{"compound": "Ti-Zr-Ni compound Ti2ZrNi", "space_group": "P4/mmm", "method": "PBEsol", "remark": "without LO-TO splitting", "ω_max(Γ) [1/cm]": 253}
{"compound": "NaGaTe2 (sodium gallium telluride)", "space_group": "P-3m1", "method": "HSE06", "calculated direct gap Eg,dir [eV]": 0.918}
{"compound": "YCaPS", "space_group": "R3m", "method": "PET-OMAD-S (machine-learned potential)", "bulk elastic modulus [GPa]": 67}
{"compound": "gallium monoarsenide", "method": "r2SCAN", "average volume per atom [Å³ per atom]": 22.8, "experimental value": "volume = 22.59 Å³/atom (diffraction)"}
{"compound": "Ca-Hg-Ga compound Ca3Hg2Ga", "space_group": "P4/mmm", "system": "in the Ca3Ag2Ga lattice", "method": "HSE06", "calculated E_gap [eV]": 0.00}
{"compound": "Be2CuAlTe4 (beryllium copper aluminum telluride)", "space_group": "I-42m", "method": "r2SCAN", "static dielectric constant": 9.2}
{"compound": "Sc5AlN6 (scandium aluminum nitride)", "space_group": "P2/m", "method": "MACE-MPA-0 (machine-learned potential)", "remark": "without LO-TO splitting", "ω_max(Γ) [1/cm]": 667}
{"compound": "PbGeO4", "space_group": "P-42_1m", "method": "r2SCAN", "E_f [eV/atom]": -1.31}